DFT results

EAM (force field) run on beta′-TiCu4, +3% biaxial strain in the (001) plane finished: volume = 13.0 Å³/atom
LMBJ run on CuF3 in C2/m, #12 finished: largest spin moment on one atom = 1.368 μB
rMS-RPBEl run on SrWAs3 in C2/m, #12 finished: calculated band gap = 0.00 eV
HSE06+D3 run on LiTlO in C2/m finished: calculated band gap = 1.13 eV
PET-OMat-S (machine-learned potential) run on Co2LiSi in Fm-3m, #225 finished: longitudinal speed of sound in a polycrystal = 7.175 km/s, transverse speed of sound in a polycrystal = 4.264 km/s, elastic Debye temperature = 647.8 K
LDA+SOC run on Ru3Ge in Fm-3m, on the lattice of Fe3Ge finished: net moment = 0.00 μB/atom
PET-MAD-S 1.6+D3(BJ) (machine-learned potential) run on C7H5IO2 in P21, #4 finished: volume = 11.7 Å³/atom; vs lab value: volume = 11.98 Å³/atom (153 K, diffraction)
PET-OMAD-S (machine-learned potential) run on VW4Ge3 in I4/mcm, #140 finished: energy of formation = 0.00 eV/atom
rev-vdW-DF2 run on Ge3S5Te in P3m1 finished: energy of formation = -0.26 eV/atom
r²SCAN-L run on ordered Sn0.3Si0.7 in Cm, #8 (remark: doubtful: it includes the strain energy of another functional's geometry) finished: energy of formation = 0.12 eV/atom
r²SCAN run on ordered Mg0.5Zn1.5MnSSe2 in Cm, #8 finished: energy of formation = -1.02 eV/atom
AM05 run on BaNiCl6 in R-3m, #166 finished: calculated band gap = 0.00 eV